When BN [P-6m2] (+1% uniaxial strain along [11-20]) is calculated with LDA (remark: without LO-TO splitting), the maximum zone-center phonon frequency (no LO-TO splitting) is 1408 cm^-1. When unstrained BN (hexagonal layered (h-BN), P63/mmc) is measured, the highest zone-centre phonon is 1365 cm⁻¹ (powder, Raman spectroscopy).
When orthorhombic beryllium sulfide BeS2 [Cccm] ((001) biaxial strain, ε_∥ = +4.5%, ε_⊥ = 0) is calculated with PBEsol (remark: without LO-TO splitting), the maximum zone-center phonon frequency (no LO-TO splitting) is 700 cm^-1.